Calculations on NbCo intermetallic [Pm$\bar{3}$m] with DFT (r2SCAN) yield a formation energy of -0.1 eV per atom.
Calculations on PtPo$_7$O$_{16}$ [C2] with DFT-PBEsol yield a formation energy of -1.0 eV per atom.
With hybrid DFT (HSE06), we obtain for Cs$_2$Mo$_3$O$_{10}$ (cesium molybdenum oxide) [C2/c] a formation energy of -2.1 eV per atom. Measurements on it find a formation enthalpy of -3075 kJ/mol (monoclinic, powder, 298.15 K, solution calorimetry).
With hybrid DFT (HSE06), we obtain for Na$_2$Cd$_3$HfO$_6$ (sodium cadmium hafnium oxide) [Fddd] a formation energy of -1.8 eV per atom.
Calculations on Mg$_2$CoB$_6$ (magnesium cobalt boride) [Pmma] with DFT-PBEsol yield a formation energy of -0.2 eV per atom.
With r2SCAN+rVV10, we obtain for K2SnSb2 [Ibam] a formation energy of -0.4 eV per atom.
With DFT (r2SCAN), we obtain for CaDy$_3$Ni$_6$P$_6$O$_2$ [Pmma] a formation energy of -1.4 eV per atom.
With DFT (r2SCAN), we obtain for delta-UO$_3$ a formation energy of -3.2 eV per atom. As measured, UO3 (Pm-3m) has a formation enthalpy of -291.5 kcal/mol, or -3.16 eV/atom (δ, cubic, 298 K).
Calculations on MgNiO$_2$ (magnesium nickel oxide) [P4/nmm] with r2SCAN+U yield a formation energy of -2.1 eV per atom.
Calculations on HfNb4N [I4/mmm] with DFT (r2SCAN) yield a formation energy of -0.6 eV per atom.
With DFT (r2SCAN), we obtain for Ni$_5$Ge$_3$ (nickel germanide) [C2/c] a formation energy of -0.3 eV per atom.
Calculations on PtSiS [P2$_1$3] with r2SCAN+D4 yield a formation energy of -0.8 eV per atom.
Calculations on Rb$_3$Zn$_4$As$_4$Br [P4/mmm] with DFT (r2SCAN) yield a formation energy of -0.7 eV per atom.
Calculations on Ta$_3$Si$_2$N$_6$ [R$\bar{3}$m] with r2SCAN+D4 yield a formation energy of -1.2 eV per atom.
Calculations on NbIrGe (niobium iridium germanide) [Pnma] with r2SCAN+rVV10 yield a formation energy of -0.6 eV per atom.
With DFT (r2SCAN), we obtain for SnS$_2$ (tin sulfide) [Fd$\bar{3}$m] a formation energy of -0.5 eV per atom. Experiment gives SnS2 (P-3m1) a formation enthalpy of -167 kJ/mol (298 K).
With r2SCAN+U, we obtain for ThO$_2$ (thorium oxide) [Fm$\bar{3}$m] a formation energy of -4.3 eV per atom. In the lab, it shows a formation enthalpy of -1226.4 kJ/mol, or -4.2369 eV/atom (fluorite, 298 K, combustion calorimetry).
Calculations on alpha-SnO [P4/nmm] with DFT (r2SCAN) yield a formation energy of -1.4 eV per atom. As measured, it has a formation enthalpy of -68.4 kcal/mol (single crystal, 298 K).
With DFT (r2SCAN), we obtain for Ti$_3$Ru$_2$O$_{11}$ (titanium ruthenium oxide) [C2/c] a formation energy of -2.3 eV per atom.
With r2SCANh, we obtain for Ca$_6$La$_6$ScAl$_{12}$Hf$_6$SbO$_{48}$ [R$\bar{3}$] a formation energy of -3.5 eV per atom.
Calculations on SrMgZnP2 [P3m1] with r2SCAN+rVV10 yield a formation energy of -1.0 eV per atom.
With DFT (r2SCAN), we obtain for HfTa$_2$O$_7$ (hafnium tantalum oxide) [Pnna] a formation energy of -3.3 eV per atom.
With r2SCAN+rVV10, we obtain for KNbS$_2$ (potassium niobium sulfide) [R3m] a formation energy of -1.4 eV per atom.
With r2SCAN+U, we obtain for NiMnO$_2$ (nickel manganese oxide) [R$\bar{3}$m] a formation energy of -1.6 eV per atom.
Calculations on CaNd2Te8Se2 [P-4m2] with r2SCAN+D3 yield a formation energy of -1.1 eV per atom.
Calculations on anti-ThCr2Si2-type La$_2$BiO$_2$ with DFT (r2SCAN) yield a formation energy of -2.9 eV per atom.
Calculations on ScHf$_3$N$_4$ (scandium hafnium nitride) [Pm$\bar{3}$m] with DFT (r2SCAN) yield a formation energy of -2.0 eV per atom.
Calculations on TeO$_2$ [Fdd2] with HSEsol yield a formation energy of -1.0 eV per atom. In the lab, TeO2 (P41212) shows a formation enthalpy of -322.4 kJ/mol (298 K).
Calculations on GaGeAs [P3m1] with r2SCAN+rVV10 yield a formation energy of -0.3 eV per atom.
Calculations on BaRu$_2$H$_6$ (barium ruthenium hydride) [Fd$\bar{3}$m] with DFT (r2SCAN) yield a formation energy of -0.3 eV per atom.
With DFT (r2SCAN), we obtain for LuHf$_3$Be$_4$Ge$_4$ (lutetium hafnium beryllium germanide) [Fmm2] a formation energy of -0.6 eV per atom.
With DFT (r2SCAN), we obtain for TlSe-type InGaSe2 [I4/mcm] a formation energy of -0.6 eV per atom.